Q: What does TM give for FeCoRuGe in P3m1 (3 + 3 superlattice)?
A: The magnetic moment is 1.25 Bohr magnetons per atom.
Measurements on FeCoRuGe (F-43m) find a saturation moment per atom of 1.25 μB (5 K, isothermal magnetisation).

Task: estimate the GW (G0W0 from HSE06) result for Ba2CPNIBr in Cm (1 + 1 superlattice).
Answer: median optical transition energy 8.646 eV

Q: What does LDA give for C₂GaInO₂Y₂ in P3m1 (2/2 superlattice) (remark: doubtful: it includes the strain energy of another functional's geometry)?
A: The E_form is -1.39 eV atom⁻¹.

Q: What does HSE12s give for Ir2Rh4Al3Ga3 in Pmmm (1 + 1 superlattice)?
A: The density of states within about 0.4 eV of the Fermi energy is 0.242 states/eV per atom.

Q: What does rSCAN give for ordered RuSi₀.₅Ge₀.₅ in R3̄m (2/2 superlattice)?
A: The density of states within about 0.4 eV of the Fermi energy is 0.179 states/eV per atom.

Task: estimate the LDA result for cesium manganese bromide in P6₃/mmc (remark: not the ground state).
Answer: magnetic moment 1.00 Bohr magnetons per atom

Task: estimate the r²SCAN result for Sn₃Te in P4/mmm.
Answer: volume 30.0 Å³ per atom

Task: estimate the r²SCAN result for Cu₅RhTa₂ in Amm2.
Answer: density of states within about 0.4 eV of the Fermi energy 0.685 states/eV per atom

Q: What does LDA give for bismuth tantalate in I4₁/amd (remark: doubtful: it includes the strain energy of another functional's geometry)?
A: The E_form is -2.38 eV atom⁻¹.

Task: estimate the HSE06 result for Cu₅Mn in Amm2 (remark: not the ground state).
Answer: magnetic moment 0.75 Bohr magnetons per atom

Q: What does optPBE-vdW give for BeCd₂SSe₂ in Imm2?
A: The harmonic mean of the directional hole effective masses is 0.284 m₀.

Q: What does PBEsol give for B₂C₂LiNa in P3̄m1 (3/3 superlattice)?
A: The conduction-band effective mass is 0.48 m₀.

Task: estimate the LDA result for CrMg₂MoN₄ in P3̄m1 (2/2 superlattice).
Answer: density of states within about 0.4 eV of the Fermi energy 0.091 states/eV per atom

Q: What does LDA give for C₄Cu₂KRb in P4/mmm (2/2 superlattice) (remark: doubtful)?
A: The conduction-band effective mass is 0.54 m₀.

Task: estimate the PET-OMat-S (machine-learned potential) result for BiNi₄Sb₂Sn in Pmm2 (2/2 superlattice).
Answer: volume 17.5 Å³ per atom

Task: estimate the HSE12 result for MnCoFe6Pd2Ni2 in Pm (1 + 1 superlattice).
Answer: calculated band-gap energy 0.00 eV

Task: estimate the PET-OMat-S (machine-learned potential) result for LaCoGeP in P4/nmm.
Answer: E_form -0.82 eV atom⁻¹

Task: estimate the PBEsol result for Hf2RhAu3 in P4mm.
Answer: E_form -0.70 eV atom⁻¹

Task: estimate the r²SCAN result for MoAs in P-6m2.
Answer: volume 16.2 Å³ per atom

Q: What does PBEsol give for MgN₃SbZn in Cm (2/2 superlattice)?
A: The harmonic mean of the directional hole effective masses is 0.368 m₀.

Task: estimate the HSE06 result for PbZr₃ in I4/mmm.
Answer: calculated band-gap energy 0.00 eV
In the lab, PbZr3 (A15, Pm-3n) shows a band gap of 0 eV (a metal, no gap).

Task: estimate the r²SCAN+rVV10 result for C₂CrMoTaV in Pm (1/1 superlattice).
Answer: density of states within about 0.4 eV of the Fermi energy 0.627 states/eV per atom

Q: What does PET-OMat-S+D3(BJ) (machine-learned potential) give for Ca₂Mg₄S₃Se₃ in P2/c (2/2 superlattice)?
A: The G_H is 45.79 GPa, the E_VRH is 111.9 GPa, the Poisson's ratio ν_H in the Hill approximation is 0.222, the longitudinal sound speed in the polycrystalline material is 6.052 km s⁻¹, the v_t (polycrystal) is 3.619 km s⁻¹ and the Debye temperature derived from elastic moduli is 437.8 K.

Q: What does PBEsol give for ditungsten boride in I4/mcm?
A: The E_form is -0.30 eV atom⁻¹.
As measured, it has a formation enthalpy of -87 kJ/mol (single crystal).

Task: estimate the PBEsol result for C₂Cu₂N₂SSe in Pc (2/2 superlattice).
Answer: incompressibility 52 GPa

Task: estimate the PBEsol result for AsNbP in P2/c (2/2 superlattice).
Answer: volume 16.7 Å³ per atom

Q: What does PBEsol give for Ni₄Si in I4/m?
A: The E_form is -0.38 eV atom⁻¹.

Q: What does SOGGA11 give for Ca2Pd2In in Immm?
A: The calculated band-gap energy is 0.00 eV.

Task: estimate the PBEsol+DMFT result for Nb₃Tl in Pm3̄n.
Answer: calculated band-gap energy 0.00 eV
When it is measured, the band gap is 0 eV (A15, a metal, no gap).

Task: estimate the SCAN+rVV10 result for ordered Sn₀.₅Si₀.₅O₂ in I4̄m2.
Answer: calculated band-gap energy 2.82 eV

Q: What does SevenNet-l3i5 (machine-learned potential) give for IrO₄Ru in P2₁/c (1/1 superlattice)?
A: The Debye temperature derived from elastic moduli is 495.6 K.

Q: What does r²SCAN give for Al₂Mg₄NiPd in P6̄m2 (1/1 superlattice)?
A: The volume is 17.3 Å³ per atom.